Simulation summary

1. Ba3MgTa2O9 (P-3m1): HSE computed band gap 4.9 eV
2. ordered Na0.5Li0.5ScS2 (P3m1, trigonal): GGA-PBEsol electron effective mass 0.77 m_e
3. SbAs5S3Se6 (Cm, monoclinic): rev-vdW-DF2 (remark: doubtful: the gap is so narrow that the bands may be inverted) electron effective mass 0.12 m_e
4. TeBiCl (P3m1, trigonal): DD-PBE0 computed band gap 1.9 eV [lab value: TeBiCl (P63mc): band gap 0.77 eV (an absorption edge that doping may raise slightly, at 5 K, by infrared transmission, on thin flakes)]
5. Cu3GeTe4 (I-42m): HSE computed band gap 0.0 eV
6. Mn2CoGe (F-43m): HSE (remark: doubtful: the run may have ended in a false, metastable or unconverged electronic or spin state) magnetic moment 2.3 μB/atom [lab value: saturation moment per atom 0.7475 μB (polycrystal, 5 K, SQUID)]
7. CaGeS2O8 (R-3m): RPA@r2SCAN formation energy -1.7 eV/atom
8. K5PtAgO2 (P4/mmm): MACE-MPA-0 (machine-learned potential) formation energy -0.8 eV/atom
9. Nb5MnIr4 (P4/mmm): HISS computed band gap 0.0 eV
10. Y2MnS4 (Fd-3m, cubic), uniaxial strain ∥ [001]: +3%: HSE magnetic moment 0.7 μB/atom
11. ordered InAs0.5SbP2.5 (I-4m2, tetragonal): r²SCAN lowest optical phonon at the zone centre (negative if imaginary) 31.22 cm⁻¹
12. NiAg2CuO4 (P2/m, monoclinic): CHGNet 0.3.0 (machine-learned potential) (remark: without LO-TO splitting) highest zone-center phonon 477 cm-1
13. Al4N3P (Cm, monoclinic): GGA-PBEsol longitudinal speed of sound in a polycrystal 9.233 km/s, transverse speed of sound in a polycrystal 5.089 km/s, elastic Debye temperature 725.6 K
14. Ruddlesden-Popper Sr2TiO4 (I4/mmm), +0.5% biaxial strain in the (001) plane: LDA (remark: doubtful) electron effective mass 0.59 m_e
15. Rb2InH5 (P4/mmm): PET-OMAD-S (machine-learned potential) elastic constant C44 12.31 GPa, Poisson's ratio (Hill average) 0.213, longitudinal speed of sound in a polycrystal 3.065 km/s, transverse speed of sound in a polycrystal 1.852 km/s, elastic Debye temperature 228.7 K
16. FrRb2Ag3Sb2 (R-3m, rhombohedral): GGA-PBEsol bulk modulus 20 GPa
17. WTiSi3C5 (P3m1, trigonal): GAM (remark: doubtful: it includes the strain energy of another functional's geometry) formation energy 0.4 eV/atom
18. Mo3Co2Ni (P-6m2, hexagonal), fixed Mo3Ru2Ni cell: GGA-PBEsol density of states within about 0.2 eV of the Fermi level 1.135 states/eV per atom, spin polarisation near the Fermi level -11.73 %, elastic constant C11 219.7 GPa, elastic constant C12 229.4 GPa, elastic constant C13 98.01 GPa, elastic constant C33 302.4 GPa
19. AgAlSiO4 (I-4, tetragonal): r²SCAN lowest optical phonon at the zone centre (negative if imaginary) 82.17 cm⁻¹
20. MgFe2B2 (I4/mmm, tetragonal): LDA (remark: not the ground state) density of states within about 0.2 eV of the Fermi level 0.621 states/eV per atom, spin polarisation near the Fermi level -52.42 %, largest spin moment on one atom 1.078 μB
21. SnC (tin carbide) (Imm2, orthorhombic): r2SCAN+rVV10 (remark: doubtful: it relaxed to a cell whose proportions differ from the given one's by over 8%) density of states within about 0.2 eV of the Fermi level 0.286 states/eV per atom
22. Hf2ZrN2 (R3m), at 5 GPa: GGA-PBEsol density of states within about 0.2 eV of the Fermi level 0.436 states/eV per atom
23. MgPd4Au4 (I4/mmm, tetragonal): PET-OMat-S (machine-learned potential) formation energy -0.3 eV/atom
24. YMnFeGe2 (I-4m2, tetragonal), biaxial ε∥ = -0.75%, (001) plane: HISS computed band gap 0.0 eV
25. Sn6H16O4P2 (P-1, triclinic): HSE06+D3 lattice constant a 5.716 Å, lattice constant b 7.525 Å, lattice constant c 11.35 Å, density 3.109 g/cm³, mean distance to the nearest neighbour 1.557 Å, shortest distance from Sn to its first shell of neighbours 1.696 Å
26. YAl (Cmcm): SevenNet-0 (machine-learned potential) volume 24 Å³/atom
27. TiMo3 (Immm, orthorhombic): mBEEF density of states within about 0.2 eV of the Fermi level 0.636 states/eV per atom, mean Fermi velocity 5.189 10⁵ m/s
28. RuPt4NiSi4 (Amm2, orthorhombic): GGA-PBEsol shear modulus (Hill average) 61.87 GPa, Young's modulus (Hill average) 168.9 GPa, Poisson's ratio (Hill average) 0.365, longitudinal speed of sound in a polycrystal 4.850 km/s, transverse speed of sound in a polycrystal 2.234 km/s, elastic Debye temperature 310.2 K
29. C4H7I2NS2 (Cc), at 10 GPa: PBEsol+D3 (remark: doubtful) electron effective mass 1.38 m_e
30. RbGeCl3 (rubidium germanium chloride) (Amm2, orthorhombic): HSE formation energy -1.3 eV/atom
31. Zr6PtSn (Pm-3, cubic): PET-OMAD-S (machine-learned potential) formation energy -0.5 eV/atom
32. CO2 (carbon dioxide) (P42/mnm, tetragonal): r2SCAN+rVV10 electron effective mass 0.71 m_e